{"compound": "TaW4Mo3", "space_group": "Cmmm", "method": "PET-OMat-S (machine-learned potential)", "heat of formation [eV/atom]": -0.04}
{"compound": "NiCuAl2", "space_group": "P2/m", "method": "revPBE", "remark": "doubtful: it includes the strain energy of another functional's geometry", "heat of formation [eV/atom]": -0.25}
{"compound": "Cd3SSe2", "space_group": "Cm", "system": "uniaxial strain ε = -0.5% along [001]", "method": "r2SCAN", "reciprocal of the direction-averaged inverse hole effective mass [m₀]": 0.331, "strain-induced change in total energy [meV per atom]": 0.158, "tension-positive uniaxial stress [GPa]": -0.286}
{"compound": "ordered In0.25Sc0.625Al0.125N", "space_group": "P3m1", "system": "lattice fixed to that of In2Ga5AlN8", "method": "PW91", "reciprocal of the direction-averaged inverse hole effective mass [m₀]": 0.820}
{"compound": "AlCu", "space_group": "P4/mmm", "method": "PET-OMAD-S (machine-learned potential)", "remark": "doubtful: it relaxed to a cell whose proportions differ from the given one's by over 8%", "average volume per atom [Å^3/atom]": 13.0, "experiment": "AlCu (C2/m): volume 14.03 Å³/atom (diffraction)"}
{"compound": "RuPtO4", "space_group": "Cmmm", "method": "PBE", "calculated bandgap energy [eV]": 0.00}
{"compound": "Ni6AlGe", "space_group": "P4/mmm", "system": "+2.4% shear strain between [001] and [110]", "method": "PBE", "mean distance to the closest neighbouring atom [Å]": 2.504, "shortest bond length from Ge to its first coordination sphere [Å]": 2.503, "maximum distance from Ge to its first-shell neighbors [Å]": 2.551}
{"compound": "Ge3SSeTe", "space_group": "P3m1", "method": "r2SCAN", "C13 [GPa]": 22.33, "C33 [GPa]": 28.03, "C44 [GPa]": 29.31, "Hill-averaged Poisson ratio": 0.231, "longitudinal sound velocity v_l (polycrystalline) [km s⁻¹]": 3.501, "isotropic aggregate V_S [km s⁻¹]": 2.071}
{"compound": "ZrSe2 (zirconium diselenide)", "space_group": "P-3m1", "system": "uniaxial strain ε = -1.5% along [11-20]", "method": "SCAN", "calculated minimum vertical band gap [eV]": 1.175, "experiment": "unstrained ZrSe2 (P-3m1): smallest direct gap 1.61 eV"}
{"compound": "In3P2As", "space_group": "Pmn21", "method": "HSE06@PBE", "calculated bandgap energy [eV]": 0.80}
{"compound": "KYZr2O6", "space_group": "Amm2", "method": "SevenNet-0 (machine-learned potential)", "remark": "without LO-TO splitting", "highest optical phonon frequency at Γ [cm^-1]": 748}
{"compound": "GaAl2BP4", "space_group": "Pm", "method": "HSE06@PBE", "calculated bandgap energy [eV]": 1.64}
{"compound": "ordered Zn2Ge0.5Si0.5O4", "space_group": "P3m1", "method": "PBEsol", "electron band mass [m₀]": 0.28}
{"compound": "AlB2N2P", "space_group": "Cm", "method": "LDA", "heat of formation [eV/atom]": -0.65}
{"compound": "MgCo2O4 (magnesium cobaltite)", "space_group": "Fd-3m", "system": "initial structure: I41/amd", "method": "PBE", "Voigt–Reuss–Hill shear modulus [GPa]": 72.70, "Young's modulus (Voigt–Reuss–Hill average) [GPa]": 193.7, "total-energy difference E − E_Pmmn [meV per atom]": -70.02, "Hill-averaged Poisson ratio": 0.332, "longitudinal sound velocity v_l (polycrystalline) [km s⁻¹]": 7.583}
{"compound": "BaAl2HfO6", "space_group": "P4/mmm", "method": "PET-OMat-S (machine-learned potential)", "lowest zone-center optical phonon frequency (negative if imaginary) [cm^-1]": -225.6}